r²SCAN+rVV10 predicts that Lu4SbAs3 (R-3m) has a volume per atom of 23.9 Å³ per atom. Measurements on ZnSe (P63mc) find a volume of 22.39 Å³/atom (diffraction). r²SCAN+rVV10 predicts that 2H-ZnSe has a volume per atom of 22.5 Å³ per atom. r2SCAN gives Hf31RuO64 (#1) a volume per atom of 11.1 Å³ per atom. r2SCAN gives Ni2AlB2 (#65) a volume per atom of 9.1 Å³ per atom. r2SCAN gives ZnTa3Te6 (#182) a volume per atom of 25.7 Å³ per atom. r2SCAN gives Rb2K5Li5Ba5Zn6GeF36 (#8) a volume per atom of 13.6 Å³ per atom. r2SCAN gives Zn4GaAlAs2Se4 (C2) a volume per atom of 22.8 Å³ per atom. r²SCAN+rVV10 gives KDySe2 (R-3m) a volume per atom of 28.4 Å³ per atom. r2SCAN gives CeAg2O3 (#12) a volume per atom of 17.5 Å³ per atom. r²SCAN+rVV10 predicts that Al2Cr2O9 (P-3m1) has a volume per atom of 16.9 Å³ per atom. r2SCAN predicts that Hf3GaC2 (R-3m) has a volume per atom of 15.0 Å³ per atom. r²SCAN+rVV10 predicts that Cs2TiTe3 (#12) has a volume per atom of 45.0 Å³ per atom. r2SCAN predicts that MgTaRu2 (#225) has a volume per atom of 15.0 Å³ per atom. r2SCAN predicts that Sr16PoTe15O64 (P2) has a volume per atom of 15.5 Å³ per atom. r2SCAN gives TaReO6 (#4) a volume per atom of 13.3 Å³ per atom. r2SCAN predicts that Hf18Sn5OsO48 (#5) has a volume per atom of 12.1 Å³ per atom.